At the PBE level, orthorhombic HfZrNbN3 (Imm2, orthorhombic) shows a volume per atom of 12 Å³ per atom.

At the PBE level, monoclinic La4TeS3O4 (Cm, monoclinic) shows a volume per atom of 21 Å³ per atom.

According to PBE, monoclinic ordered CuIn0.5Ga0.5O2 (P2/m, monoclinic) has a volume per atom of 13 Å³ per atom.

At the PBEsol level, cubic perovskite calcium zirconate shows a volume per atom of 14 Å³ per atom. Experimentally, CaZrO3 (Pm-3m) has a volume of 12.99 Å³/atom (diffraction).